Computed values

yttrium sesquioxide [P-3m1, trigonal], lattice parameters set to La2O3 values
functional: GGA-PBE
remark: doubtful
hole mass (harmonic mean over directions): 1.114 m_e

magnesite (MgCO3) [R-3c], -1% biaxial strain in the (0001) plane
functional: TPSS
computed band gap: 5.19 eV

MgSe [Cmc21]
functional: PET-OMAD-S (machine-learned potential)
volume: 26.1 Å³ per atom

2H-zinc monoselenide
functional: mBJ
hole mass (harmonic mean over directions): 0.449 m_e
observed: ZnSe (zincblende, F-43m): hole mass 0.6 m_e (300 K)

PbSnTe2 [R-3m]
functional: PET-OMAD-S (machine-learned potential)
shear modulus (Hill average): 21.98 GPa
Young's modulus (Hill average): 55.69 GPa
elastic constant C11: 69.37 GPa
elastic constant C12: 17.91 GPa
elastic constant C13: 33.02 GPa
elastic constant C33: 52.21 GPa

rocksalt zirconium(IV) carbide
functional: r²SCAN
volume: 13.0 Å³ per atom
observed: volume 12.98 Å³/atom (298 K, diffraction)

rhombohedral perovskite lanthanum aluminium oxide, ε_biax = -0.5% in the (0001) plane
functional: GGA-PBEsol
energy relative to the unstrained cell: 0.768 meV/atom
mean in-plane stress, positive in tension: -2.200 GPa

PtCuAl2 [P3m1, trigonal]
functional: WC
remark: doubtful
mean Fermi velocity: 6.898 10⁵ m/s